When a neutral Nb vacancy in B-Nb2O5 (C2/c) (28-atom cell) is calculated with PBE (remark: doubtful), the largest on-site spin moment is 1.196 μB. We ran PBE on low-temperature Mn4Al11 and found that its largest on-site spin moment is 0.777 μB. We ran r2SCAN+rVV10 on the (001) surface plane of monoclinic nickel niobium oxide NiNbO4 (No. 13) (5.0 Å film) and found that its largest on-site spin moment is 0.813 μB. We ran PBE+D3(BJ) on a neutral Zn-on-S antisite in Zn2SSe (P-4m2) (32-atom cell) and found that its largest on-site spin moment is 0.629 μB. We ran LDA on an isolated sheet of manganese platinum selenide MnPtSe4 and found that its largest on-site spin moment is 2.941 μB. We ran PBEsol on the (111) surface plane of cubic iron germanide Fe3Ge (No. 221) (6.2 Å film) and found that its largest on-site spin moment is 2.236 μB. When an isolated sheet of rhombohedral GeCr2SiSe6 (No. 146) (1 layer) is calculated with LDA, the largest on-site spin moment is 2.819 μB. When the neutral As vacancy (VAs) in trigonal Al2PAs (No. 156) (under +1.2% of biaxial strain in the (0001) plane, 36-atom cell) is calculated with r2SCAN, the largest on-site spin moment is 0.065 μB. When an isolated sheet of FeAsTe3 is calculated with RPBE, the largest on-site spin moment is 0.764 μB. When a sheet of H2FeO2 (P-3m1) (3 layers) is calculated with LDA+U (remark: doubtful: the run may have ended in a false, metastable or unconverged electronic or spin state), the largest on-site spin moment is 3.522 μB. When tetragonal CrTaO4 (chromium tantalate) (No. 109) is calculated with r2SCAN, the largest on-site spin moment is 2.837 μB. We ran LAK on the neutral As vacancy (VAs) (site 3 of 5) in triclinic gallium aluminum arsenide Ga3Al2As5 (No. 1) (30-atom cell) and found that its largest on-site spin moment is 0.092 μB. We ran PBE on tetragonal strontium hafnium ruthenium oxide Sr2HfRuO6 (No. 87) and found that its largest on-site spin moment is 1.399 μB. When Hf-site vanadium in rhombohedral lithium hafnium tungsten oxide Li2HfWO6 (No. 146) (1 in 4) is calculated with PW91, the largest on-site spin moment is 0.860 μB. We ran PW91+U on the (010) surface plane of orthorhombic cadmium manganese zinc telluride CdMnZnTe3 (No. 44) (6.6 Å film) and found that its largest on-site spin moment is 4.546 μB. We ran SCAN on calcite-type VBO3 (R-3c) and found that its largest on-site spin moment is 1.885 μB. When W-site Sb (SbW) in a sheet of WTe2 (tungsten ditelluride) (1 in 12) is calculated with RPBE, the largest on-site spin moment is 0.110 μB. When an isolated sheet of NiBr2 (nickel bromide) is calculated with PBEsol, the largest on-site spin moment is 1.366 μB. When 2H-BaMnO3 (P63/mmc) is calculated with PBE (remark: not the ground state), the largest on-site spin moment is 2.451 μB. Experimentally, it has an ordered moment of 1.31 μB (for Mn, 1.7 K, neutron powder diffraction). We ran LDA+U on an isolated sheet of rhombohedral GeCrTe3 (No. 148) (1 layer) and found that its largest on-site spin moment is 3.356 μB. When orthorhombic manganese iron fluoride MnFe3F8 (No. 65) is calculated with PBEsol+U (remark: not the ground state), the largest on-site spin moment is 4.706 μB. We ran HSE06 on the (010) surface plane of orthorhombic titanium vanadium oxide TiV3O8 (No. 71) (9.7 Å film) and found that its largest on-site spin moment is 1.429 μB. When calcite-type iron borate is calculated with mBJ, the largest on-site spin moment is 4.158 μB. When FeBO3 (R-3c) is measured, the ordered moment is 4.7 μB (for Fe, 77 K). When N-site C (CN) (next to 1 Al and 4 Sc) in trigonal scandium aluminum nitride ScAl2N3 (No. 164) (1 in 18) is calculated with PBE, the largest on-site spin moment is 0.304 μB.